DFT results

According to vdW-DF-C09, SnGeO2 (P4/nmm) has a V/N of 15.8 Å3/atom. According to DFT (PBEsol), ordered PbSn4Se2.5Te2.5 (Cm) has a V/N of 29.2 Å3/atom. At the DFT (PBE) level, monoclinic WO3 (P21/c) shows a V/N of 14.3 Å3/atom. As measured, it has a volume of 13.24 Å³/atom (diffraction). At the r2SCAN meta-GGA level, cubic germanium selenide shows a V/N of 22.2 Å3/atom. Measurements on GeSe (Pnma) find a volume of 22.57 Å³/atom (diffraction). At the GFN1-xTB (tight binding) level, ordered Ge0.75Sn0.25 (P-4m2) (+1.2% uniaxial deformation along [110]) shows a V/N of 26.2 Å3/atom. At the DFT (PBEsol) level, Pb2ZrSnO6 (Pmm2) shows a V/N of 14.1 Å3/atom. At the SevenNet-l3i5 (machine-learned potential) level, ordered InP0.25As0.5Sb0.25 (R3m) shows a V/N of 30.5 Å3/atom. At the DFT (PBE) level, NbAs (I41md) shows a V/N of 17.7 Å3/atom. When it is measured, the volume is 17.39 Å³/atom (diffraction). At the SevenNet-l3i5 (machine-learned potential) level, Al2Bi3O9Ti (P4/mmm) shows a V/N of 11.4 Å3/atom. According to MS2, AgSe (F-43m) has a V/N of 25.3 Å3/atom. At the DFT (PBEsol) level, LuSi2NbO8 (I-4m2) (-1.5% biaxial strain in the (001) plane) shows a V/N of 10.5 Å3/atom. At the rigid-ion Morse (force field) level, Mg5ZnO6 (C2/m) (-0.75% biaxial strain in the (010) plane) shows a V/N of 9.4 Å3/atom. At the DFT (PBE) level, orthorhombic LaScO3 (Pnma) (-2.4% biaxial strain in the (001) plane) shows a V/N of 13.2 Å3/atom. Experiment gives unstrained LaScO3 (Pnma) a volume of 13.31 Å³/atom (diffraction). According to DFT (PBE), ordered Ge0.5Si0.5O2 (Cmmm) has a V/N of 8.9 Å3/atom. At the optB88-vdW level, PbSe2Sn3Te2 (I4/mmm) (under biaxial strain of +3% in the (001) plane) shows a V/N of 33.6 Å3/atom. At the SevenNet-0+D3(BJ) (machine-learned potential) level, germanium tetrabromide (GeBr4) (P-43m) (under biaxial strain of +1.5% in the (001) plane) shows a V/N of 38.2 Å3/atom. Experimentally, unstrained GeBr4 (P21/c) has a volume of 34.68 Å³/atom (93 K, diffraction).